CaMg5Se6 (C2/m), neutral Mg vacancy (V_Mg) (site 2 of 3), supercell of 36 atoms by DFT-HSE06 → calculated maximum bandgap in the neighbourhood of the Fermi energy 3.104 eV, calculated HOMO-LUMO gap 0.000 eV
Pt7In3 (P-1), Ni substituting for Pt (site 1 of 4), 1 in 21 by DFT-HSE06 (remark: doubtful: it includes the strain energy of another functional's geometry) → ΔE_sub 0.62 eV
Sr2P (R-3m) by vdW-DF → N(E) within ~0.2 eV of EF 0.371 states/eV per atom, mean Fermi velocity ⟨vF⟩ 4.750 10⁵ m/s
FeCo3Ni4 (R3m), (11-20) facet, film thickness 3.7 Å by MEAM (force field) → surface energy γ 2.05 J m⁻²
Cu2CoSiO5 (C2/m), neutral Si on the Co site (Si_Co), 36-atom supercell, elemental reference states by r2SCAN+rVV10 → defect formation enthalpy ΔHf -2.15 eV
HgZn2S3 (P3m1), (11-20) facet, film thickness 7.8 Å by DFT-r2SCAN → surface energy γ 0.36 J m⁻²
Zr5AlSn3 (P63/mcm), Si substituting for Al, 1 in 4 by r2SCAN+SOC → ΔE_sub -1.09 eV
BaPt2Sb2 (C2/m), (110) facet, film thickness 4.8 Å by DFT-HSE06 → N(E) within ~0.2 eV of EF 0.392 states/eV per atom
Sr2MgRhO6 (R-3), S substituting for O, 1 in 18 by DFT-PBEsol (remark: not the ground state; doubtful: the cell isn't fully relaxed) → ΔE_sub 2.60 eV
RbNa2Bi (Pmmn), As-on-Bi substitution (As_Bi), As doping level: 12.5% by DFT-HSE06 → calculated maximum bandgap in the neighbourhood of the Fermi energy 0.255 eV, calculated HOMO-LUMO gap 0.255 eV
SrSeO4 (I41/a), (001) facet, film thickness 6.1 Å by DFT-HSE06 → calculated minimum direct band gap 5.829 eV
CoAsO4 (Imma) by HSE12 → calculated band gap 4.93 eV
tetragonal LaVO4 (I41/amd), Bi-on-vanadium substitution (Bi_V), 1/6 substitution by DFT-HSE06 → calculated maximum bandgap in the neighbourhood of the Fermi energy 3.430 eV, calculated HOMO-LUMO gap 3.430 eV [measured: LaVO4 (P21/c): optical gap = 3.4 eV (roughly, from a Tauc plot that assumes an indirect gap, at room temperature, by diffuse reflectance, on a polycrystal)]
CrIr3 (Pm-3m), Ni-on-Ir substitution (Ni_Ir), Ni doping level: 16.7% by DFT-r2SCAN → N(E) within ~0.4 eV of EF 0.900 states/eV per atom, spin polarisation in the vicinity of the Fermi level 36.80 %, total spin moment ms of the cell 3.08 μB, maximum local spin moment 2.486 μB
CaNiAgGe (P4/nmm) by DFT-PBEsol → lowest q = 0 optical phonon frequency ν_opt (minus sign if imaginary) 41.68 1/cm
InGa2AlP2As2 (Fmm2) by DFT-HSE06 → B0 76 GPa
Ir3Ni, (100) film, about 8 Å thick by DFT-HSE06 → N(E) within ~0.2 eV of EF 1.121 states/eV per atom
La2LuScO6 (P3m1), (11-20) facet, film thickness 5.6 Å by DFT-HSE06 → IP 4.81 eV
YAlGeO5 (Pbam), Bi-on-Ge substitution (Bi_Ge), 1/4 substitution by r2SCAN+D3(BJ)-ATM → ΔE_sub 4.58 eV
FrLuS2 (P63/mmc), Ca-on-Lu substitution (Ca_Lu), 1/8 substitution by DFT-HSE06 (remark: doubtful: the k-mesh, or the interpolation on it, may be too coarse) → calculated maximum bandgap in the neighbourhood of the Fermi energy 2.746 eV, total spin moment ms of the cell 0.500 μB, maximum local spin moment 0.068 μB
Mg2Cd2HgTe5 (C2), neutral Hg on the Cd site (Hg_Cd), 30-atom supercell, elemental reference states by PET-OMAD-S (machine-learned potential) → defect formation enthalpy ΔHf 0.52 eV
LiSnBr3, sheet by r2SCAN+D3(BJ) → IP 6.66 eV
VMo2CrN4 (P3m1), Ta-on-vanadium substitution (Ta_V), 1/4 substitution by DFT-PBEsol → length of lattice vector a 2.791 Å, c-axis lattice parameter 10.86 Å, average distance from the dopant site to its 6 nearest neighbors 2.114 Å, ΔV_atom/V_atom 1.871 %
MgRh2PtB (P4/mmm), P-on-B substitution (P_B), 1/8 substitution by DFT-r2SCAN → ΔE_sub 0.54 eV